First-principles data

Q: What does PET-OMat-S (machine-learned potential) give for Sn4PbS2Se3 in Imm2?
A: The lowest optical phonon at the zone centre (negative if imaginary) is -70.03 cm⁻¹.

Q: What does HSEsol+SOC give for Zr4CdGa in No. 97 (-2% uniaxial strain along [110])?
A: The calculated band gap is 0.0 eV.

Task: estimate the hybrid DFT (HSE06) result for chalcopyrite AgGaS2 in No. 122 (-1.2% uniaxial strain along [110]).
Answer: volume 22 Å³ per atom
When unstrained AgGaS2 (I-42d) is measured, the volume is 21.15 Å³/atom (diffraction).

Task: estimate the DFT-PBEsol result for LaAg2Ga2 in No. 139.
Answer: lowest optical phonon at the zone centre (negative if imaginary) 49.82 cm⁻¹

Task: estimate the optB88-vdW result for RuNiRh in No. 107.
Answer: formation energy 0.1 eV per atom

Task: estimate the DD-r2SCANH result for Ra2LaSbO6 in R-3 (+0.75% uniaxial strain along [11-20]).
Answer: calculated smallest direct gap 6.779 eV

Q: What does rVV10 give for VWS2Te2 in P-6m2?
A: The elastic constant C13 is 19.74 GPa, the elastic constant C33 is 48.73 GPa, the elastic constant C44 is 15.06 GPa, the largest spin moment on one atom is 0.691 μB and the Poisson's ratio (Hill average) is 0.286.

Q: What does DFT (r2SCAN) give for AcSBr in No. 129 (-1.2% uniaxial strain along [001])?
A: The lowest optical phonon at the zone centre (negative if imaginary) is 63.39 cm⁻¹, the mean electronic relative permittivity is 4.440, the long-wavelength refractive index (mean over directions) is 2.107 and the birefringence (extraordinary less ordinary index) is -0.091.